DFT results

- TaNb$_{3}$Fe$_{8}$ in R3m, ferromagnetic: HSE06 atomic volume 14.4 Å³ per atom
- α-nickel(II) sulfide in P6$_{3}$/mmc, -0.75% isotropic strain within the (0001) plane: PET-OMAD-S (machine-learned potential) atomic volume 12.7 Å³ per atom [experiment: unstrained NiS (P63/mmc): volume = 13.60 Å³/atom (diffraction)]
- ScCr$_{2}$B$_{6}$ in P6/mmm: HSE06 speed of sound (shear waves, polycrystal) 6.902 km s⁻¹, elastic Debye temperature θ$_{D}$ 1102 K
- PbSiC$_{2}$ in Pmm2, at 1 GPa: rev-vdW-DF2 (remark: doubtful) average Fermi velocity 7.155 10⁵ m/s
- vanadium aluminum carbide in R$\bar{3}$m: PET-OMat-S (machine-learned potential) formation energy per atom -0.48 eV/atom [experiment: V2AlC (P63/mmc): formation enthalpy = -0.4879 eV/atom (298 K, from measured equilibrium temperature)]
- trirutile zinc tantalate: vdW-DF2 CBM effective mass 0.90 mₑ
- Mg$_{4}$Pt$_{2}$PdAu in R$\bar{3}$m: r²SCAN formation energy per atom -0.78 eV/atom
- KAlSeTe in I2$_{1}$2$_{1}$2$_{1}$: HSE06 atomic volume 33.0 Å³ per atom